First-principles data

Compound & Space group & Case & Method & Remark & Theoretical band gap [eV] & expt. \\
\hline
diamond (C) & - & pressurized to 1.5 GPa & DFT (LDA) & - & 4.2 & C (diamond, Fd-3m) at ambient pressure: band gap = 5.5 eV \\
L21 LuAu$_2$In & - & - & PW91 & - & 0.0 & - \\
Sn2SbVO6 & Amm2 & - & DFT-PBE & - & 1.3 & - \\
Zn$_3$Si$_2$GeN$_6$ & P31m, #157 & - & DFT (LDA) & doubtful: so small a gap may close between the k-points & 0.1 & - \\